Calculated properties

At the HSE06 level, NaTmTi<sub>2</sub>O<sub>6</sub> (Pmn2<sub>1</sub>, #31) (remark: 4f levels left out) shows a theoretical least direct gap of 4.17 eV. At the HSE06 level, zircon-type YAsO<sub>4</sub> shows a theoretical least direct gap of 6.19 eV, a density of 4.82 g/cm³ and an energy above competing phases of -177 meV/atom. As measured, it has a density of 4.866 g/cm³ (chernovite, single crystal, calculated from X-ray cell). At the PBE level, KN<sub>3</sub> (R-3m, #166) shows a theoretical least direct gap of 4.41 eV. According to HSE06, LiSiS (P-3m1, #164) has a theoretical least direct gap of 1.54 eV. According to HSE06, Rb2ZrS3 (Cmcm) has a theoretical least direct gap of 2.62 eV. At the HSE06 level, CdZnTe2 (P-4m2) shows a theoretical least direct gap of 1.82 eV. At the HSE06 level, CsSrAs (P4/nmm, #129) shows a theoretical least direct gap of 1.87 eV. According to HSE06, double perovskite Ba<sub>2</sub>YTaO<sub>6</sub> (Fm-3m, #225) has a theoretical least direct gap of 4.98 eV. Experiment gives Ba2YTaO6 (Fm-3m) a band gap of 4.6 eV (powder, diffuse reflectance). According to r2SCAN+rVV10, irarsite (IrAsS) (P213) has a theoretical least direct gap of 2.37 eV. At the HSE06 level, LiH<sub>2</sub>Cl<sub>3</sub> (C2/c, #15) shows a theoretical least direct gap of 7.19 eV. According to HSE06, AgCuI<sub>2</sub> (F-43m, #216) has a theoretical least direct gap of 2.47 eV. According to HSE06, tetragonal GeS2 (I-42d) has a theoretical least direct gap of 3.83 eV. According to HSE06, MgGa<sub>2</sub>Te<sub>4</sub> (I-42m, #121) has a theoretical least direct gap of 1.37 eV. At the HSE06 level, BiScKr<sub>2</sub>F<sub>6</sub> (Fm-3m, #225) shows a theoretical least direct gap of 7.14 eV. According to HSE06, NaLaZr<sub>2</sub>O<sub>6</sub> (Pmc2<sub>1</sub>, #26) has a theoretical least direct gap of 5.84 eV. At the HSE06 level, CuBO<sub>2</sub> (R-3m, #166) shows a theoretical least direct gap of 3.29 eV, a density of 5.90 g/cm³ and an energy above competing phases of 782 meV/atom. According to HSE06, Li<sub>3</sub>Br<sub>3</sub>(ClO<sub>2</sub>)<sub>2</sub> (C2, #5) has a theoretical least direct gap of 3.15 eV. At the HSE06 level, W<sub>2</sub>O<sub>3</sub>(BO<sub>3</sub>)<sub>2</sub> (Pba2, #32) shows a theoretical least direct gap of 3.92 eV. According to HSE06, CuAu-ordered InGaP<sub>2</sub> (P-4m2, #115) has a theoretical least direct gap of 1.82 eV. Experiment gives InGaP2 (alloy, F-43m) a band gap of 1.9 eV (295 K). According to HSE06, SrMgGe<sub>2</sub>O<sub>6</sub> (C2/m, #12) has a theoretical least direct gap of 5.76 eV and a density of 4.56 g/cm³. According to HSE06, NiAs-type BeSe has a theoretical least direct gap of 3.27 eV. As measured, BeSe (zincblende, F-43m) has a smallest direct gap of 5.5 eV (direct gap at zone centre). According to HSE06, Li<sub>2</sub>GaAlO<sub>4</sub> (P2/m, #10) has a theoretical least direct gap of 6.94 eV, a density of 4.32 g/cm³ and an energy above competing phases of 42 meV/atom. According to HSE06, LiGaBr<sub>4</sub> (I-4, #82) has a theoretical least direct gap of 4.89 eV. According to HSE06, CaCO<sub>3</sub> (P2<sub>1</sub>/m, #11) has a theoretical least direct gap of 6.53 eV. According to r2SCAN+rVV10, Rb<sub>3</sub>InAs<sub>2</sub> (R-3m, #166) has a theoretical least direct gap of 1.62 eV. According to HSE06, LaScSe<sub>3</sub> (Pnma, #62) has a theoretical least direct gap of 2.26 eV. At the HSE06 level, BiAlSCl<sub>4</sub> (I-4, #82) shows a theoretical least direct gap of 3.78 eV. At the HSE06 level, Hf<sub>2</sub>TiSiO<sub>8</sub> (I-4, #82) shows a theoretical least direct gap of 5.26 eV. According to HSE06, Li<sub>3</sub>AlW<sub>2</sub>O<sub>9</sub> (P3c1, #158) has a theoretical least direct gap of 4.40 eV and a theoretical band gap with spin-orbit coupling of 4.28 eV. According to HSE06, BaIBr (R3m) has a theoretical least direct gap of 4.33 eV. Experimentally, BaIBr (Pnma) has a band gap of 5.58 eV (measured exciton peak). At the HSE06 level, PbIn<sub>2</sub>Se<sub>4</sub> (R-3m, #166) shows a theoretical least direct gap of 1.28 eV. According to HSE06, Ba<sub>2</sub>NdAlO<sub>5</sub> (P2<sub>1</sub>, #4) (remark: 4f levels left out) has a theoretical least direct gap of 5.33 eV.